YAl2GaN4 [Pmm2]; PET-OMAD-S (machine-learned potential); formation energy per atom: -1.17 eV atom⁻¹
YLuBiO2 [I4mm]; GGA-PBEsol; compression modulus: 77 GPa
AlGa2In3P6 [Pmm2]; r²SCAN (remark: without LO-TO splitting); highest optical phonon frequency at Γ: 436 1/cm
Ag3Al [Cmmm]; GGA-PBEsol (remark: without LO-TO splitting); highest optical phonon frequency at Γ: 219 1/cm
BaBi [C2/m]; GGA-PBEsol; density of states within about 0.2 eV of the Fermi energy: 0.343 states/eV per atom; average vF: 3.322 10⁵ m/s; modulus of rigidity (Hill average): 12.80 GPa; Young's modulus E in the Hill approximation: 33.36 GPa; isotropic Poisson ratio (VRH): 0.303; vL (polycrystal): 2.520 km s⁻¹
1T-MnSe2; PBEsol+SOC; magnetic moment: 0.97 μB per atom [observed: MnSe2 (P-3m1): saturation moment per atom 1.3 μB (monolayer, film, approximate, MBE-grown on GaSe-seeded GaAs)]
HgK2SnTe4 [I-42m]; LDA; formation energy per atom: -0.56 eV atom⁻¹
BeCdGeTe4 [I-4]; r²SCAN; formation energy per atom: -0.30 eV atom⁻¹
Mg2Ge [Pnma]; PET-OMAD-S (machine-learned potential); volume: 19.8 Å3/atom
Cu2HgPt8Zn [I4/mmm]; GGA-PBEsol; C33: 288.4 GPa; C44: 73.30 GPa; isotropic Poisson ratio (VRH): 0.369; vL (polycrystal): 4.173 km s⁻¹; shear sound speed (polycrystalline): 1.903 km s⁻¹; ΘD (elastic): 261.2 K
O3RaSn [Pm-3m]; GGA-PBEsol (remark: doubtful: two programs disagree under PBEsol); static k value: 19.8
SnTiS2Se2 [C2]; HSE; computed band gap Eg: 2.17 eV
c-AsB; GFN1-xTB (tight binding); volume: 13.1 Å3/atom [observed: volume 13.63 Å³/atom (diffraction)]
H6IrMgNa [F-43m]; TASK; electron effective mass: 0.48 m₀
MgPb2Se3 [P-3m1], -1.2% biaxial strain in the (0001) plane; GGA-PBEsol; a-axis length: 4.107 Å; unit cell dimension c: 10.43 Å; density: 7.359 g/cm³; average nearest-neighbor distance: 2.895 Å; minimum first-shell distance around Mg: 2.780 Å; maximum first-shell Mg–neighbour separation r_max: 2.780 Å
C2Ge2Mn3Ta [P3m1]; SevenNet-l3i5 (machine-learned potential) (remark: without LO-TO splitting); highest optical phonon frequency at Γ: 603 1/cm
AlB2-type ZrB2 [P6/mmm]; GGA-PBEsol; volume: 10.1 Å3/atom [observed: volume 10.18 Å³/atom (diffraction)]
ordered Mg0.4Zn0.6O [R3m]; LDA; formation energy per atom: -2.07 eV atom⁻¹
Cu2HgSnTe4 [I-42m]; r²SCAN; volume: 30.3 Å3/atom
AgCuHgPbTe4 [I-4]; GGA-PBEsol; formation energy per atom: -0.06 eV atom⁻¹
Ca2MnO3 [Immm]; LDA; density of states within about 0.2 eV of the Fermi energy: 0.184 states/eV per atom; spin polarization around the Fermi energy: -16.31 %; maximum local spin moment: 2.909 μB
C2NbW [Amm2], on the lattice of WMoC2; r²SCAN; ρ(300 K): 29.3 μΩ cm
NiTi [P21/m], +2% uniaxial strain along [100]; HISS; density of states within about 0.2 eV of the Fermi energy: 0.288 states/eV per atom; average vF: 4.356 10⁵ m/s
GaGeMn [P4/nmm], -0.8% uniaxial strain along [100]; GGA-PBEsol; magnetic moment: 0.57 μB per atom [observed: unstrained GaGeMn (P4/nmm): saturation moment per atom 0.5533 μB (4.2 K, saturation magnetization)]